DFT results

At the PET-OMAD-S+D3(BJ) (machine-learned potential) level, HfSSe (space group P3m1) (remark: without LO-TO splitting) shows a highest-frequency Γ mode without LO–TO splitting of 309 1/cm.
At the PBEsol level, perovskite potassium nickel trifluoride (space group Pm3̄m) (+0.8% (001) biaxial strain) (remark: doubtful; without LO-TO splitting) shows a highest-frequency Γ mode without LO–TO splitting of 478 1/cm. Measurements on unstrained KNiF3 (Pm-3m) find a highest zone-centre phonon of 448 cm⁻¹ (at room temperature, by infrared reflectivity).
At the PBEsol level, Sc₄Y₃N₇ (space group C2/m) (remark: without LO-TO splitting) shows a highest-frequency Γ mode without LO–TO splitting of 609 1/cm.
According to PET-MAD-S 1.6 (machine-learned potential), CsAgO (space group I4/mmm) (remark: without LO-TO splitting) has a highest-frequency Γ mode without LO–TO splitting of 491 1/cm.
According to CHGNet 0.3.0 (machine-learned potential), PbTe (space group P63/mmc) (-1.5% biaxial strain in the (0001) plane) (remark: without LO-TO splitting) has a highest-frequency Γ mode without LO–TO splitting of 70 1/cm. When unstrained PbTe (Fm-3m) is measured, the highest zone-centre phonon is 31.7 cm⁻¹ (a transverse optical mode, at 300 K).
At the LDA level, TiAl (titanium aluminide) (space group P6̄m2) (-1% (0001) biaxial strain) (remark: without LO-TO splitting) shows a highest-frequency Γ mode without LO–TO splitting of 349 1/cm.
According to PBEsol, ZrSiS (zirconium silicon sulfide) (space group P4/nmm) (+2.4% biaxial strain parallel to (001), zero out-of-plane strain) (remark: without LO-TO splitting) has a highest-frequency Γ mode without LO–TO splitting of 335 1/cm. In the lab, unstrained ZrSiS (tetragonal PbFCl-type, P4/nmm) shows a highest zone-centre phonon of 347 cm⁻¹ (single crystal, 300 K, Raman spectroscopy).
According to AM05, a sheet of InSe (+0.5% biaxial strain in its plane) (remark: without LO-TO splitting) has a highest-frequency Γ mode without LO–TO splitting of 226 1/cm.
At the PET-OMAD-S (machine-learned potential) level, CdSrHg₂ (space group Fm3̄m) (remark: without LO-TO splitting) shows a highest-frequency Γ mode without LO–TO splitting of 127 1/cm.
According to PET-OMat-S (machine-learned potential), NiAuSi₄ (space group P4/mmm) (remark: without LO-TO splitting) has a highest-frequency Γ mode without LO–TO splitting of 326 1/cm.
According to PBEsol, Hg4Se3Te (space group P3m1) (remark: without LO-TO splitting) has a highest-frequency Γ mode without LO–TO splitting of 173 1/cm.
At the Stillinger-Weber (force field) level, a two-dimensional crystal of WMoS₂Se₂ (+3.2% uniaxial strain along the shortest lattice vector) (remark: without LO-TO splitting) shows a highest-frequency Γ mode without LO–TO splitting of 466 1/cm.